Calculations on In$_{2}$Se$_{3}$ (#9) with r²SCAN+rVV10 yield an atomic volume of 26.1 Å³/atom. Experiment gives In2Se3 (R-3m) a volume of 27.85 Å³/atom (diffraction).
With DFT-r2SCAN, we obtain for NaBiS$_{2}$ (#166) an atomic volume of 23.9 Å³/atom.